DFT results

When Ga$_4$InLi$_2$ (C2/m, no. 12) is calculated with PET-MAD-S 1.6 (machine-learned potential) (remark: doubtful: it relaxed to a cell whose proportions differ from the given one's by over 8%), the volume is 18 Å³ per atom.
When CdLi$_2$Sn (F$\bar{4}$3m, no. 216) is calculated with MS0, the volume is 19 Å³ per atom.
When Al$_6$As$_2$PSb$_3$ (Cm, no. 8) is calculated with r2SCAN, the computed band gap is 1.1 eV.
When F$_6$NiSn$_2$ (P$\bar{3}$, no. 147) (spins ferromagnetic) is calculated with HSE06 (remark: doubtful: it includes the strain energy of another functional's geometry), the formation energy is -2.2 eV per atom.
When Ag$_6$NbPS$_8$ (P$\bar{4}$m2, no. 115) is calculated with MACE-MPA-0 (machine-learned potential), the bulk modulus is 21 GPa.
We ran v2-sregTM on In$_5$La$_4$Te$_{13}$ (Pbam, no. 55) and found that its computed band gap is 0.0 eV.
When R-Nb$_2$O$_5$ (+2.4% uniaxial strain along [001]) is calculated with vdW-DF3-opt1, the volume is 14 Å³ per atom. In experiments on unstrained Nb2O5 (C2/m), the volume is 14.64 Å³/atom (diffraction).
When ordered CaHf$_{0.5}$Ti$_{0.5}$O$_3$ (I4/m, no. 87) (+1.6% uniaxial strain along [100]) is calculated with vdW-DF2, the energy relative to the unstrained cell is 1.831 meV/atom and the uniaxial stress, positive in tension is 3.020 GPa.
We ran r2SCAN on Hf$_4$O$_4$S$_3$Te (I4mm, no. 107) and found that its mean electron effective mass is 0.40 electron masses.
We ran r2SCAN on GaBiS2 (C2/c) and found that its formation energy is -0.5 eV per atom.
When Ag3AsSe4 (P-43m) is calculated with r2SCAN (remark: doubtful), the density of states within about 0.2 eV of the Fermi level is 0.368 states/eV per atom.
We ran PBEsol on NO$_2$PbTa (P4/mmm, no. 123) (remark: without LO-TO splitting) and found that its highest zone-center phonon frequency is 577 cm⁻¹.
We ran r2SCAN on CaRuCuSi2 (C2) and found that its density is 5.255 g/cm³, its mean distance to the nearest neighbour is 2.507 Å, its lattice constant a is 5.828 Å, its lattice constant b is 17.07 Å, its lattice constant c is 5.762 Å and its β of the conventional cell is 120.3 °.
When La$_2$MnP$_4$Pd$_3$ (P$\bar{4}$m2, no. 115) is calculated with SCAN+rVV10 (remark: not the ground state), the density of states within about 0.2 eV of the Fermi level is 0.287 states/eV per atom, the spin polarisation near the Fermi level is -0.14 % and the largest spin moment on one atom is 3.900 μB.
When PbSn5Te6 (C2/m) is calculated with WC, the volume is 32 Å³ per atom.
We ran r2SCAN+D3(BJ) on C$_{13}$H$_{10}$N$_4$O$_5$ (C2, no. 5) (-3% biaxial strain in the (010) plane) and found that its volume is 9 Å³ per atom. In experiments on unstrained C13H10N4O5 (C2), the volume is 9.89 Å³/atom (120 K, diffraction).